C<sub>16</sub>H<sub>22</sub>O<sub>8</sub> (P-1) (pressure: 1 GPa) was studied in rVV10 (remark: doubtful: the cell isn't fully relaxed; without LO-TO splitting), where its highest Γ-point phonon frequency equals 3090 cm-1.
Mg<sub>2</sub>AlBiO<sub>6</sub> (R3) was studied in r²SCAN, where its V/N equals 10.6 Å³/atom.
Within r²SCAN, Ta<sub>2</sub>Nb<sub>3</sub> (I4/mmm) is found to have a mass density of 11.79 g/cm³, a mean NN distance of 2.856 angstrom, a lattice parameter along the a axis of 3.307 angstrom, a lattice parameter c of 16.50 angstrom and a mean radius of the first coordination shell around the niobium site of 3.008 angstrom.
Within rVV10+SOC, ScHI<sub>2</sub> (R3m) is found to have an effective mass of electrons of 1.04 m_e.
Within r²SCAN, barium monosulfide (BaS) (P6<sub>3</sub>mc) is found to have a V/N of 38.8 Å³/atom. When BaS (Fm-3m) is measured, the volume is 32.58 Å³/atom (diffraction).
Within GGA-PBEsol, InAl<sub>5</sub>P<sub>5</sub>Sb (Cm) is found to have a V/N of 22.5 Å³/atom.
Within HSE, Pt<sub>3</sub>SnSb<sub>2</sub> (Cmcm) is found to have a theoretical band gap of 0.00 eV.
Ga<sub>8</sub>Se<sub>5</sub>S<sub>3</sub> (P3m1) (+2% (0001) biaxial strain) was studied in r2SCAN+D3(BJ), where its strain perpendicular to the (0001) plane equals -1.256 %.
Co<sub>2</sub>AlSn (P4/mmm) (ordered, space group P4/mmm, 33% unlike pairs) was studied in GGA-PBEsol, where its V/N equals 13.1 Å³/atom.
Fe<sub>3</sub>Ni<sub>2</sub> (P-3m1) was studied in PET-OMat-S (machine-learned potential), where its lowest q = 0 optical phonon frequency ν<sub>opt</sub> (minus sign if imaginary) equals 100.5 cm-1.
Within PBE0-1/3, Mg<sub>6</sub>MnO<sub>8</sub> (Fm-3m) (-1% strain applied along the [001] axis) is found to have a largest local magnetic moment (spin contribution) of 3.039 Bohr magnetons.
Zr<sub>2</sub>Rh<sub>4</sub>FeNi (Cmmm) was studied in MACE-MPA-0 (machine-learned potential), where its E<sub>form</sub> equals -0.57 eV per atom.